Calculated properties

Task: estimate the r²SCAN result for the point defect Sn(In) in rock salt InP (1 in 16) (remark: doubtful).
Answer: electronic density of states near the Fermi level (within about 0.4 eV) 0.425 states/eV per atom

Task: estimate the r²SCAN result for Hf2Si2PI in P4mm.
Answer: electronic density of states near the Fermi level (within about 0.4 eV) 0.227 states/eV per atom

Task: estimate the RPBE result for N substituting for Ge in Si4GeC3 in P-43m (1 in 4).
Answer: electronic density of states near the Fermi level (within about 0.4 eV) 0.050 states/eV per atom

Task: estimate the rSCAN result for HfAl₂ in Fd-3m.
Answer: electronic density of states near the Fermi level (within about 0.4 eV) 0.333 states/eV per atom

Q: What does GGA-PBEsol give for the point defect Al(Hf)⁰ (14-fold site) in Hf₃Zr₃Al₂N₂ in Amm2 (30-atom cell)?
A: The electronic density of states near the Fermi level (within about 0.4 eV) is 0.546 states/eV per atom.

Q: What does GGA-PBEsol give for the point defect Si(Ge)⁰ (next to 4 Si) in SnSi₂Ge₃ in P3m1 (24-atom cell)?
A: The electronic density of states near the Fermi level (within about 0.4 eV) is 0.101 states/eV per atom.

Task: estimate the GGA-PBEsol result for the point defect Si(As) (site 2 of 2) in Ga₄PAs₂Sb in R3m (12.5% Si).
Answer: electronic density of states near the Fermi level (within about 0.4 eV) 0.086 states/eV per atom

Task: estimate the GGA-PBEsol result for Sn3Ge in P-4m2 (under -1.6% of biaxial strain in the (001) plane).
Answer: electronic density of states near the Fermi level (within about 0.4 eV) 0.098 states/eV per atom

Task: estimate the GGA-PBEsol result for As substituting for P in SrIrP in P213 (25% As).
Answer: electronic density of states near the Fermi level (within about 0.4 eV) 0.251 states/eV per atom

Q: What does GGA-PBEsol give for As substituting for Si in NiSi2 in Fm-3m (1 in 16)?
A: The electronic density of states near the Fermi level (within about 0.4 eV) is 0.292 states/eV per atom.

Q: What does r²SCAN give for InGaTe₂ in R-3m?
A: The electronic density of states near the Fermi level (within about 0.4 eV) is 0.400 states/eV per atom.

Task: estimate the GGA-PBEsol result for the point defect V(In)⁰ in InCu₃O₂ in R-3m (24-atom cell).
Answer: electronic density of states near the Fermi level (within about 0.4 eV) 0.160 states/eV per atom

Task: estimate the revTPSS result for the point defect Co(Si) (next to 1 C) in Si₄CGe₃ in R3m (1 in 16).
Answer: electronic density of states near the Fermi level (within about 0.4 eV) 0.161 states/eV per atom

Q: What does SCAN give for dhcp Al in P63/mmc?
A: The electronic density of states near the Fermi level (within about 0.4 eV) is 0.398 states/eV per atom.

Task: estimate the GGA-PBEsol result for As substituting for Si in Ta2Si in I4/mcm (1 in 8).
Answer: electronic density of states near the Fermi level (within about 0.4 eV) 0.600 states/eV per atom

Q: What does GGA-PBEsol give for AuSb₂ in Pa-3?
A: The electronic density of states near the Fermi level (within about 0.4 eV) is 0.405 states/eV per atom.

Task: estimate the GFN1-xTB (tight binding) result for Si₂CGe in P6₃mc.
Answer: electronic density of states near the Fermi level (within about 0.4 eV) 0.077 states/eV per atom

Q: What does GGA-PBE give for the point defect V(Zr)⁰ (site 1 of 2) in Zr₄MoC₅ in R-3m (30-atom cell)?
A: The electronic density of states near the Fermi level (within about 0.4 eV) is 0.287 states/eV per atom.

Q: What does GGA-PBE give for Ti₃TaSi₄ in Pmmm?
A: The electronic density of states near the Fermi level (within about 0.4 eV) is 0.595 states/eV per atom.

Q: What does LDA+SOC give for the point defect Sn(Si) in Hf₂CSi in Imm2 (25% Sn)?
A: The electronic density of states near the Fermi level (within about 0.4 eV) is 0.630 states/eV per atom.

Q: What does GGA-PBEsol give for the point defect N(C) in Nb₂CSn MAX phase (12.5% N)?
A: The electronic density of states near the Fermi level (within about 0.4 eV) is 0.490 states/eV per atom.

Q: What does TPSS give for Hf₄AlGe in I422?
A: The electronic density of states near the Fermi level (within about 0.4 eV) is 0.668 states/eV per atom.

Task: estimate the rev-vdW-DF2 result for LaBC in I4mm.
Answer: electronic density of states near the Fermi level (within about 0.4 eV) 0.436 states/eV per atom

Task: estimate the GGA-PBEsol result for the point defect Pt(Cu) in LiBeIrCu in F-43m (1 in 8).
Answer: electronic density of states near the Fermi level (within about 0.4 eV) 0.295 states/eV per atom

Task: estimate the r²SCAN result for the point defect V(Si)⁰ (next to 9 Si, 1 Ti, 1 W and 3 Zr) in ZrTiWSi₆ in P2 (36-atom cell).
Answer: electronic density of states near the Fermi level (within about 0.4 eV) 0.340 states/eV per atom

Task: estimate the PW91 result for Bi₃Fe₃S₈ in R-3m.
Answer: electronic density of states near the Fermi level (within about 0.4 eV) 0.703 states/eV per atom, electron spin polarization in an energy window around E_F -56.13 % and largest on-site spin moment 3.395 μ_B

Q: What does GGA-PBE give for InGa₂Bi₃ in P3m1?
A: The electronic density of states near the Fermi level (within about 0.4 eV) is 0.161 states/eV per atom.

Q: What does GGA-PBEsol give for the point defect Ta(Au) in bcc Au (1 in 32)?
A: The electronic density of states near the Fermi level (within about 0.4 eV) is 0.304 states/eV per atom.

Q: What does PW91 give for Hf₂Zr₃N₅ in R-3m?
A: The electronic density of states near the Fermi level (within about 0.4 eV) is 0.318 states/eV per atom.

Q: What does GGA-PBE give for WSiC2 in P3m1 (under -0.5% of biaxial strain in the (0001) plane (on the ordered crystal's own axes))?
A: The electronic density of states near the Fermi level (within about 0.4 eV) is 0.335 states/eV per atom.

Task: estimate the GGA-PBEsol result for In in I4/mmm.
Answer: electronic density of states near the Fermi level (within about 0.4 eV) 0.428 states/eV per atom, direction-averaged Drude plasma frequency 10.77 eV, ω_p (basal plane) 10.91 eV, c-axis Drude plasma frequency 10.49 eV, direction-averaged ρλ 6.769 10⁻¹⁶ Ω m² and resistivity–mean free path product in the basal plane 6.580 10⁻¹⁶ Ω m²
In the lab, it shows a plasma energy of 10.9 eV (unrestricted Drude plus two-Lorentz fit).

Q: What does r²SCAN give for the point defect V(Hf)⁰ in Hf₂W₂C₃ in R-3m (28-atom cell)?
A: The electronic density of states near the Fermi level (within about 0.4 eV) is 0.387 states/eV per atom.